DFT results

DFT-PBE predicts that the (010) orthorhombic ordered Ge<sub>0.25</sub>Si<sub>0.75</sub>O<sub>2</sub> surface (Cmmm) (9.1 Å film) has an E<sub>vac</sub> − E<sub>VBM</sub> of 7.6 eV.
DFT-PBE gives Al5Ga3P7Sb (Cm) a hole effective mass (harmonic mean over directions) of 0.289 m₀ and a ΔH<sub>mix</sub> relative to Ga<sub>8</sub>P<sub>7</sub>Sb (Cm) and Al<sub>8</sub>P<sub>7</sub>Sb (Cm) of 5.497 meV per atom.
DFT-PBE predicts that a neutral missing titanium atom in cubic AuAgTi<sub>6</sub> (Fm-3m) (32-atom cell) has a density of states within about 0.4 eV of the Fermi energy of 1.606 states/eV per atom, a spin polarisation near the Fermi level of -0.43 % and a maximum spin magnetic moment on a single atom of 0.583 Bohr magnetons.
DFT-PBEsol gives a neutral native magnesium interstitial in C15 LaMg<sub>2</sub> (24-atom cell, La-rich) an energy of formation of 1.8 eV.
DFT (LDA) gives the (010) orthorhombic Zn<sub>2</sub>CdMgO<sub>4</sub> surface (Amm2) (12.0 Å film) (remark: doubtful: it includes the strain energy of another functional's geometry) a surface energy per unit area of 2.6 J/m2.
DFT-PBE predicts that a film, in (111) orientation, of PdNi<sub>3</sub> (about 8 Å thick) has a net magnetic moment μ of 0.6 μ_B/atom.
MACE-MPA-0 (machine-learned potential) predicts that the (10-10) surface of WTiC2 (R-3m) (3.5 Å film) has a surface energy per unit area of 2.6 J/m2.
DFT (LDA) gives the (10-10) wurtzite indium monoantimonide surface (P6<sub>3</sub>mc) (11.8 Å film) a surface energy per unit area of 0.4 J/m2.
DFT-PBEsol predicts that tetragonal ordered Sn<sub>0.25</sub>Si<sub>0.25</sub>Ge<sub>0.5</sub> (P-4m2) has a density of states within about 0.4 eV of the Fermi energy of 0.058 states/eV per atom and a ΔH<sub>mix</sub> relative to SiGe (F-43m) and SnGe (F-43m) of 40.67 meV per atom.
DFT (LDA) predicts that rhombohedral AlInNSb (R3m) (remark: doubtful) has a density of states within about 0.4 eV of the Fermi energy of 0.235 states/eV per atom.
DFT-PBEsol predicts that the (010) orthorhombic AgAu<sub>2</sub> surface (Immm) (4.1 Å film) has an average distance from each atom to its closest neighbor of 2.812 Å, a geometric slab thickness excluding atomic radii of 2.141 Å and a minimum nearest-neighbour distance of 2.795 Å.
HSE06@PBE gives the (110) 3C-gallium monophosphide surface (9.6 Å film) an E<sub>vac</sub> − E<sub>VBM</sub> of 5.8 eV. When it is measured, the ionisation energy is 6.01 eV ((110) face).
r²SCAN+D3(BJ)-ATM predicts that La substituting for Th in ThOs2B2 (Fddd) (1 in 6) (remark: doubtful: it includes the strain energy of another functional's geometry) has an energy of substitution of 0.1 eV.
DFT-PBEsol predicts that the (010) orthorhombic CuNiCo surface (Imm2) (3.6 Å film) has a net magnetic moment μ of 0.8 μ_B/atom.
PBE+D3(BJ) predicts that selenium-site arsenic in rhombohedral BiSbSeTe<sub>2</sub> (R3m) (1 in 7) has a length of lattice vector a of 4.225 Å, a lattice parameter c of 29.54 Å, a ⟨d⟩ from the doped site to its 6 NNs of 2.963 Å and a ΔV<sub>atom</sub>/V<sub>atom</sub> of -0.842 %.
DFT-PBEsol gives the (11-20) trigonal GeSi<sub>2</sub> surface (P3m1) (3.9 Å film, hydrogen-capped) an E<sub>vac</sub> − E<sub>VBM</sub> of 5.0 eV.
DFT-PBEsol predicts that the (001) C11b Ni<sub>2</sub>Ta surface (15.6 Å film) has a density of states within about 0.2 eV of the Fermi energy of 0.580 states/eV per atom.
PBE+D3(BJ) gives a neutral missing sulfur atom (site 1 of 3) in trigonal ZrHfS<sub>3</sub>Te (P3m1) (24-atom cell) an average nearest-neighbor outward relaxation at the defect site of 0.041 Å and a maximum host-atom displacement of 0.042 Å.
DFT-PBE predicts that the (110) orthorhombic ordered Sn<sub>0.5</sub>Si<sub>0.25</sub>Ge<sub>0.25</sub> surface (Imm2) (8.3 Å film, hydrogen-capped) has a calculated E<sub>g</sub> (direct) of 1.096 eV.
RPBE predicts that zinc-site copper (site 2 of 5) in trigonal Zn<sub>5</sub>HgSeTe<sub>5</sub> (P3m1) (1 in 15) (remark: doubtful: the moment doesn't fit the electron count, so bands are partly filled on this k-mesh) has a cell spin magnetic moment of 0.503 Bohr magnetons and a maximum spin magnetic moment on a single atom of 0.082 Bohr magnetons.
DFT-r2SCAN predicts that the (110) orthorhombic ZnCuAgPt surface (Pmm2) (4.5 Å film) (remark: doubtful: the k-mesh, or the interpolation on it, may be too coarse) has a work function of 4.8 eV.
DFT-PBE predicts that monoclinic Hf<sub>5</sub>ZrC<sub>2</sub>N<sub>4</sub> (C2/m) has a density of states within about 0.4 eV of the Fermi energy of 0.272 states/eV per atom and a ΔH<sub>mix</sub> relative to ZrHf<sub>5</sub>N<sub>6</sub> (C2/m) and ZrHf<sub>5</sub>C<sub>6</sub> (C2/m) of -42.65 meV per atom.
DFT-PBE predicts that aluminum-site germanium in rhombohedral Al<sub>2</sub>FeB<sub>6</sub> (R-3m) (12.5% Ge) has a length of lattice vector a of 5.179 Å, a lattice parameter c of 9.698 Å, a ⟨d⟩ from the doped site to its 12 NNs of 2.417 Å and a ΔV<sub>atom</sub>/V<sub>atom</sub> of 1.701 %.
SCAN predicts that the (11-20) surface of AlGaMgO4 (R3m) (7.9 Å film) (remark: doubtful: it includes the strain energy of another functional's geometry) has a surface energy per unit area of 1.2 J/m2.
DFT (LDA) predicts that Se substituting for N (site 2 of 6) in AlB5N6 (Cm) (1 in 18) has a cell spin magnetic moment of 1 Bohr magnetons and a maximum spin magnetic moment on a single atom of 0.465 Bohr magnetons.
DFT-PBE predicts that zirconium-site tin in rhombohedral Zr<sub>3</sub>N<sub>2</sub> (R-3c) (16.7% Sn) has a lattice parameter c of 15.85 Å, a ⟨d⟩ from the doped site to its 4 NNs of 2.703 Å and a ΔV<sub>atom</sub>/V<sub>atom</sub> of 4.733 %.
PBE+D3(BJ) gives the (110) tetragonal AGS surface (8.0 Å film) a calculated E<sub>g</sub> (direct) of 1.855 eV. When bulk AgGaS2 (chalcopyrite, I-42d) is measured, the band gap is 2.73 eV (300 K).
DFT (LDA) predicts that a freestanding sheet of 3R-molybdenum(IV) sulfide (3 layers) (remark: doubtful) has an E<sub>vac</sub> − E<sub>VBM</sub> of 5.5 eV. When MoS2 (2H monolayer, P63/mmc) is measured, the ionisation energy is 6.02 eV (monolayer, UPS).
DFT-PBEsol gives the (001) orthorhombic V<sub>2</sub>Ti<sub>2</sub>HfN<sub>5</sub> surface (Immm) (7.5 Å film) a work function of 3.2 eV.
DFT-PBEsol gives monoclinic SnGe<sub>2</sub>Si<sub>5</sub>C<sub>4</sub> (Pm) (remark: doubtful: the cell and its end members may not have kept one structure) a ΔH<sub>mix</sub> relative to Ge<sub>3</sub>Si<sub>5</sub>C<sub>4</sub> (Pm) and Sn<sub>3</sub>Si<sub>5</sub>C<sub>4</sub> (Pm) of 9.917 meV per atom.
DFT-PBEsol gives silicon-site aluminum (site 4 of 5) in monoclinic ordered Ge<sub>0.5</sub>Si<sub>2.5</sub>N<sub>4</sub> (Pm) (10% Al) (remark: doubtful: the moment doesn't fit the electron count, so bands are partly filled on this k-mesh) a calculated largest spacing between adjacent energy levels near the Fermi level of 3.907 eV and a calculated energy of the lowest unoccupied state relative to the highest occupied state of 0.000 eV.
DFT-PBEsol gives the (100) orthorhombic NiPtGe<sub>2</sub> surface (Pmn2<sub>1</sub>) (7.2 Å film) a density of states within about 0.2 eV of the Fermi energy of 0.476 states/eV per atom.